Computed values

HfZrSe2Te2 [Pm], two-dimensional (2D) nanosheet, layer count 2 by DFT (LDA) → vacuum work function 5.12 eV
InGaSeTe, neutral gallium-on-tellurium antisite in a sheet, 36-atom cell, chemical potentials of the pure elements by SevenNet-l3i5 (machine-learned potential) → formation energy 1.38 eV
hafnium titanate (HfTiO4) [I-4m2] by DFT (LDA) (remark: doubtful: it includes the strain energy of another functional's geometry) → formation energy -3.57 eV atom⁻¹; vs experimental value: HfTiO4 (orthorhombic alpha-PbO2 type, disordered, Pbcn): formation enthalpy = -2034 kJ/mol (powder, 298 K, oxide-melt solution calorimetry with tabulated oxide enthalpies)
SrCo2As2 [I4/mmm], (101) surface, 7.4 Å film by DFT (LDA) → D(E) averaged from about 0.2 eV below to about 0.2 eV above E_F 0.571 states/eV per atom, maximum local spin moment 0.001 Bohr magnetons
NiAs-type ScTe [P63/mmc], (10-10) surface, 7.0 Å film by DFT-PBEsol → mean distance to the closest neighbouring atom 2.852 angstrom, film thickness measured between the outermost atomic centers 5.998 angstrom, shortest nearest-neighbor distance 2.834 angstrom
CdZn3O4 [P3m1], nitrogen incorporated on the oxygen sublattice (site 1 of 4), 25% N-doped by PBEsol+D3(BJ) (remark: doubtful) → net μ_spin per cell 0.263 Bohr magnetons, maximum local spin moment 0.174 Bohr magnetons
CsRbCaZnBr6 [F-43m] by SCAN → volume 32.6 Å³/atom
Sn4As3(10-11) [R-3m], 7.0 Å thick film by DFT-r2SCAN → vacuum work function 4.44 eV
damiaoite (PtIn2), palladium incorporated on the platinum sublattice, site fraction 1/8 by DFT-r2SCAN → unit-cell edge length a 6.410 angstrom, average distance from the dopant site to its 8 nearest neighbors 2.771 angstrom, relative change in volume per atom -0.052 %
defect chalcopyrite zinc gallium telluride, indium incorporated on the gallium sublattice (site 1 of 2), site fraction 1/10 by MACE-MPA-0 (machine-learned potential) → ΔE_sub 0.04 eV
delafossite copper indium oxide(11-20) [R-3m], 8.4 Å thick film by HSE06+D3(BJ) → CBM depth below vacuum 3.86 eV
WMoTe4 [Pm], two-dimensional (2D) nanosheet, thickness 1 layer by optB88-vdW (remark: doubtful: it includes the strain energy of another functional's geometry) → cleavage energy 0.30 J/m2
ScOs2(10-10) [P6_3/mmc], 4.5 Å thick film by DFT-r2SCAN → calculated bandgap 0.00 eV; vs experimental value: bulk ScOs2 (P63/mmc): band gap = 0 eV (a metal, no gap)
yttrium scandate (YScO3) [R3c] by DFT-PBE → highest Gamma-point phonon wavenumber of the calculated cell 618.3 cm⁻¹
AgSe(110) [F-43m], 10.3 Å thick film by DFT-PBE (remark: doubtful: it includes the strain energy of another functional's geometry) → surface energy 0.25 J/m2
O3-type NaCrS2 [R-3m] by DFT (LDA) → maximum local spin moment 2.874 Bohr magnetons; vs experimental value: ordered moment = 2.48 μB (for Cr, powder neutron diffraction)
Sr3Hg2 [P4/mbm] by r2SCAN+SOC (remark: doubtful: it includes the strain energy of another functional's geometry) → formation energy -0.54 eV atom⁻¹
BiSbSe2Te, two-dimensional (2D) nanosheet by HSE06@PBE → calculated largest gap near E_F 1.382 eV, calculated E_LUMO − E_HOMO 1.382 eV
tetradymite-type Sb2SeTe2 [R-3m], I substituting for Te, 1 in 14 by PET-OMat-S (machine-learned potential) (remark: doubtful: it includes the strain energy of another functional's geometry) → ΔE_sub -0.13 eV
3R-tungsten disulfide [R3m], two-dimensional (2D) nanosheet, layer count 2 by HSE06@PBE (remark: doubtful) → ionization potential (IP) 5.41 eV; vs experimental value: WS2 (R3m): ionisation energy = 5.74 eV (film, 1 layer)
FeN [I-4m2], under +2.4% of biaxial strain in the (001) plane by DFT-PBEsol → D(E) averaged from about 0.4 eV below to about 0.4 eV above E_F 0.679 states/eV per atom
HfZrW4 [F-43m] by DFT-PBE → D(E) averaged from about 0.4 eV below to about 0.4 eV above E_F 0.478 states/eV per atom
Cu4SbAs [P4mm], +2.25% biaxial strain in the (001) plane by DFT-PBE → D(E) averaged from about 0.4 eV below to about 0.4 eV above E_F 0.325 states/eV per atom
Hf2ZrSe3Te3 [P3m1] by r2SCAN+D3(BJ) → formation energy -1.28 eV atom⁻¹
TiGeO4(010) [Cmmm], 16.1 Å thick film by PBE0 → calculated bandgap 3.42 eV
LaYNb2O8 [P2] by DFT-PBE → calculated bandgap 3.38 eV
LiBC5 [Amm2], (010) surface, 3.8 Å film by RPBE (remark: doubtful: it includes the strain energy of another functional's geometry) → surface energy 3.32 J/m2
beta-bismuth monoiodide [C2/m], neutral iodine-on-bismuth antisite (3-fold site), periodic cell with 24 atoms by PBE+D3(BJ) → average displacement of first-nearest-neighbor atoms away from the defect site 0.136 angstrom, maximum change in position of a host atom 0.655 angstrom
AuGa(001) [Pnma], 9.4 Å thick film by PBEsol+D3 (remark: doubtful) → D(E) averaged from about 0.2 eV below to about 0.2 eV above E_F 0.385 states/eV per atom
TlGaSeTe [P3m1], sheet, 2 layers by PBE+D3(BJ) → reciprocal of the direction-averaged inverse hole effective mass 1.345 m_e
NiCr2Se4 [Fd-3m] by DFT (LDA) (remark: doubtful) → D(E) averaged from about 0.4 eV below to about 0.4 eV above E_F 0.555 states/eV per atom, spin polarization near E_F 56.39 %, maximum local spin moment 3.050 Bohr magnetons
TiMoAg2Al4 [P4/mmm], tantalum incorporated on the molybdenum sublattice, site fraction 1/4 by MACE-MPA-0 (machine-learned potential) → ΔE_sub 0.50 eV